First-principles data

compound, symmetry, case, experimental value, method, remark, result
Pd-Au compound Pd5Au7, C2/m, -, -, r2SCAN meta-GGA, -, shear modulus 44 GPa; elastic modulus 121 GPa
indium aluminum antimonide (InAlSb2), I-42d, "temperature: 300, bands: hse06, carriers: holes, doping: 19", -, r²SCAN's bands fitted to HSE06's (with spin-orbit coupling), -, E_CBM − E_VBM of the bands used (HSE06+SOC) 1.15 eV
MnP-type platinum monogermanide, Pnma, -, -, r2SCAN meta-GGA, -, shear modulus 63 GPa; elastic modulus 167 GPa
aluminum tin niobium oxide (AlSn2NbO6), R3, -, -, r2SCAN meta-GGA, -, calculated smallest direct gap 2.30 eV
Zr7N6H2, R-3m, -, -, anisotropic Eliashberg theory in r²SCAN, -, "Tc (anisotropic Eliashberg, r2SCAN) 0.0 K"
(010)-oriented M-type lutetium tantalate surface, C2/c, -, -, r2SCAN meta-GGA, -, ionization potential 8.0 eV
Os-Ir-Al compound OsIr7Al8, Pm-3m, spin-orbit: if heavy, -, "the Boltzmann equation for a metal (r²SCAN, scaled by Ziman's formula, with PBEsol's spin-orbit correction)", -, "phonon-limited resistivity at 77 K from the Ziman formula (r2SCAN, including any spin-orbit correction) 0.28 μΩ-cm"
Li-Mg-Ga compound Li2MgGa, P-43m, -, -, r2SCAN meta-GGA, -, volume 17 Å³ per atom
Ag3SbSe4, Pmn21, -, -, HSE06 hybrid DFT, -, calculated smallest direct gap 0.68 eV; D_calc 5.64 g/cm³; ΔE vs. competing phases -11 meV per atom
Cu5AgAl6Si11P20Se4, P1, spin-restricted, -, HSE06 hybrid DFT, -, calculated smallest direct gap 2.00 eV; D_calc 3.35 g/cm³
2H-AuAlO2, -, "temperature: 300, grain: 20", -, r2SCAN meta-GGA, -, "r2SCAN-BTE phonon thermal conductivity at 300 K, maximised over all directions 39.68 W m⁻¹ K⁻¹; isotopically pure average lattice thermal conductivity at 300 K (r2SCAN, BTE) 38.23 W m⁻¹ K⁻¹; τ_4ph⁻¹/τ_tot⁻¹ for heat-carrying modes (r2SCAN-BTE, T = 300 K) 11.6 %; κ-weighted median phonon MFP (r2SCAN, BTE, 300 K) 46.1 nm; κL along a at 300 K (BTE, r2SCAN) 39.68 W m⁻¹ K⁻¹; phonon thermal conductivity along b at 300 K from r²SCAN Boltzmann transport calculations 39.68 W m⁻¹ K⁻¹"
(110)-oriented zinc-blende ruthenium carbide surface, -, -, -, r2SCAN meta-GGA, -, workfunction 4.7 eV
rhodium hydride (RhH3), Immm, -, -, r²SCAN+rVV10, -, formation energy from the elements 0.0 eV per atom
CaY3O2N2, P3m1, -, -, r2SCAN meta-GGA, -, shear modulus 12 GPa; elastic modulus 34 GPa
(01-13)-oriented Ge3SbTe2 surface, P-3m1, -, -, r²SCAN+rVV10, -, E_surf 0.4 J/m2
NaSbSe2, Fd-3m, -, -, r²SCAN+rVV10, -, shear modulus 27 GPa; elastic modulus 67 GPa
thionyl fluoride (SOF2), P21, -, -, HSE06+D3, -, calculated band gap 7.0 eV
Sr2Pb3Si3O11, P-6, -, -, r2SCAN meta-GGA, -, formation energy from the elements -2.6 eV per atom
arsenic telluride (As2Te3), P21/c, "temperature: 300, bands: hse06, carriers: holes, doping: 19", -, strained cells' stresses (r²SCAN+rVV10), -, longitudinal modulus CL as entered in AMSET 37 GPa
tin germanide (Sn3Ge), I-42d, temperature: 300, -, Boltzmann equation in r²SCAN, "without scattering by electrons; metallic, and in good metals electrons carry most of the heat; the lattice part leaves out scattering by electrons, so may be too high", "directionally averaged lattice thermal conductivity κL at 300 K from the r2SCAN phonon BTE 17.39 W m⁻¹ K⁻¹; lattice contribution to the thermal conductivity along the least conducting axis at 300 K, calculated by solving the BTE with the r²SCAN functional 16.98 W m⁻¹ K⁻¹; κph anisotropy ratio (max/min, 300 K, r2SCAN-BTE) 1.04"
Ca2Hf2ON3, R-3m, -, -, "r²SCAN, for the best-conducting or the mean polarisation", -, lowest plasmon energy for the most conductive or the average polarisation 1.80 eV
CuRhO2, P63/mmc, "temperature: 300, grain: 50", -, r²SCAN+U, -, "lattice thermal conductivity along the most conductive direction at 300 K (BTE, r2SCAN+U) 75.47 W m⁻¹ K⁻¹; average lattice thermal conductivity of the isotopically pure crystal at 300 K (BTE, r2SCAN+U) 75.89 W m⁻¹ K⁻¹; Γ_4ph/Γ_total of heat-carrying phonons at 300 K (r2SCAN+U, BTE) 17.1 %; r2SCAN+U BTE phonon MFP at 50% thermal conductivity accumulation at 300 K 89.7 nm; BTE-calculated LTC along the a axis at 300 K using r2SCAN+U 75.47 W m⁻¹ K⁻¹; κ_lat,b (300 K, BTE, r²SCAN+U) 75.47 W m⁻¹ K⁻¹"
Be2SiO4, Pmn21, -, "Be2SiO4 (R-3): band gap 8.5 eV (single crystal, 300 K, estimate from VUV reflection and luminescence excitation spectra)", r2SCAN meta-GGA, -, calculated band gap 7.0 eV
tungsten iridium nitride (W2IrN), P-6m2, (10-10) surface, -, r2SCAN meta-GGA, -, E_surf 3.1 J/m2
cesium scandium hafnium oxide (CsScHf7O16), P1, (001) surface, -, r2SCAN meta-GGA, -, E_surf 0.9 J/m2
K5V10O27F, Pm, -, -, r2SCAN meta-GGA, -, ε_elec from r2SCAN 3.92
sodium bismuth oxide (NaBiO2), C2/c, -, -, r²SCAN+rVV10, -, shear modulus 26 GPa; elastic modulus 67 GPa
PbVO3, P4mm, -, -, r²SCANh, -, calculated band gap 2.5 eV
Sc3BO6, Cmc21, -, -, the Bethe-Salpeter equation (on r²SCAN's bands), -, Bethe-Salpeter binding energy Eb of the first singlet exciton 0.742 eV; exciton singlet–triplet splitting 51.9 meV; first bright exciton's oscillator strength in its most strongly absorbed polarisation 1.1 per nm³; total oscillator strength of the lowest bright exciton 0.37 per nm³; energy of the first non-dark singlet exciton relative to the lowest singlet 0.000 meV; energy separation from S1 to the first bright excitonic state 0.000 meV
yttrium ruthenium germanide (Y4RuGe8), P-1, -, -, r2SCAN meta-GGA, -, bulk elastic modulus 90 GPa
Ba-Rh-Pd-Bi compound Ba6RhPdBi, P312, -, -, "a learned potential, harmonic, on a structure that the potential relaxed and DFT didn't", -, "lowest Γ-point optical phonon frequency from a machine-learned potential (negative if imaginary) 15 cm-1; highest Γ-point phonon frequency without LO-TO splitting (machine-learning potential) 103 cm-1; MLIP-predicted frequency of the softest cell-doubling mode (negative for an unstable mode) -15 cm-1; largest imaginary phonon frequency from a machine-learning potential (given as negative, 0 if none) -15 cm-1; upper limit of the phonon spectrum predicted by an ML potential 106 cm-1"
hafnium disilicide (HfSi2), P6222, -, -, r2SCAN meta-GGA, -, bulk elastic modulus 144 GPa